First-principles data

At the HSE12s level, Y4As3Te [Pmmm, #47] shows an electronic density of states near the Fermi level (within about 0.4 eV) of 0.213 states/eV per atom.

At the PBEsol level, a neutral S-on-Pb antisite defect (SPb) (site 6 of 6) in Pb3S2Se [Cm, #8] (36-site supercell, all Δμ = 0 relative to the elemental phases) shows a formation energy of 1.89 eV.

According to HSE06, hexagonal YInO3 [P6_3cm, #185] has a computed largest energy gap near the Fermi level of 3.566 eV and a computed energy gap between occupied and unoccupied states of 3.566 eV. In experiments on it, the band gap is 3.8 eV (powder, diffuse reflectance edge).

According to PBEsol, Sc5HfN4 [C2/m] has a heat of formation of -1.71 eV/atom.

According to LDA, Sb substituting for Mo (site 2 of 2) in TaMo2ReSe8 [Pmm2] (1 in 4) has an electronic density of states near the Fermi level (within about 0.4 eV) of 0.368 states/eV per atom, a M_tot per cell of 0.000 μB and a maximum site-projected spin moment of 0.000 μB.

At the optB88-vdW level, the (1 0 0) surface plane of La2Au2Al intermetallic [P4/mbm, #127] (11.8 Å thin film) (remark: doubtful: it includes the strain energy of another functional's geometry) shows a γ_surf of 1.38 J/m2.

According to PBEsol, a neutral Te-site vacancy (VTe) in Hf4S2Se5Te [Pm, #6] (48-site supercell, all Δμ = 0 relative to the elemental phases) (remark: doubtful: it includes the strain energy of another functional's geometry) has a formation energy of 2.25 eV.

According to TPSS, the (0 1 0) surface plane of barium magnesium sulfide (BaMg2S3) [Immm, #71] (12.9 Å thin film) has an E_vac − E_CBM of 2.86 eV.

According to HISS, a neutral Hf-on-Rh antisite defect (HfRh) in Hf3Rh2Al3 intermetallic [P-62m, #189] (24-site supercell) has an electronic density of states near the Fermi level (within about 0.4 eV) of 0.411 states/eV per atom.

According to r2SCAN+rVV10, a neutral Zr-site vacancy (VZr) (next to 6 S) in Hf3Zr2S6Se4 [P3m1, #156] (45-site supercell) has a computed largest energy gap near the Fermi level of 0.540 eV and a computed energy gap between occupied and unoccupied states of 0.540 eV.

At the r2SCAN+D3(BJ)-ATM level, a neutral O-site vacancy (VO) in Ca2LuSbO6 [R-3, #148] (40-site supercell, all Δμ = 0 relative to the elemental phases) shows a formation energy of 4.53 eV.

According to r2SCAN+SOC, I on the Te site (ITe) (site 1 of 2) in strontium calcium telluride (SrCa5Te6) [C2/m, #12] (1-in-18 replacement) (remark: doubtful: it includes the strain energy of another functional's geometry) has a substitution energy E_sub of 0.84 eV.

According to MS-B86bl, the (11-20) surface of Sc2AsTe [R-3m] (13.8 Å film) (remark: doubtful: it includes the strain energy of another functional's geometry) has a γ_surf of 0.96 J/m2.

At the r2SCAN level, barium gallium aluminum selenide (BaGaAlSe4) [P4/nbm, #125] shows a heat of formation of -1.40 eV/atom.

At the PBEsol level, palladium tin arsenide (Pd5SnAs2) [Immm, #71] shows an electronic density of states near the Fermi level (within about 0.4 eV) of 0.506 states/eV per atom.

According to OFR2, I on the Te site (ITe) in Sc10Sb3Te3 [P-62m, #189] (1-in-6 replacement) has a substitution energy E_sub of 1.42 eV.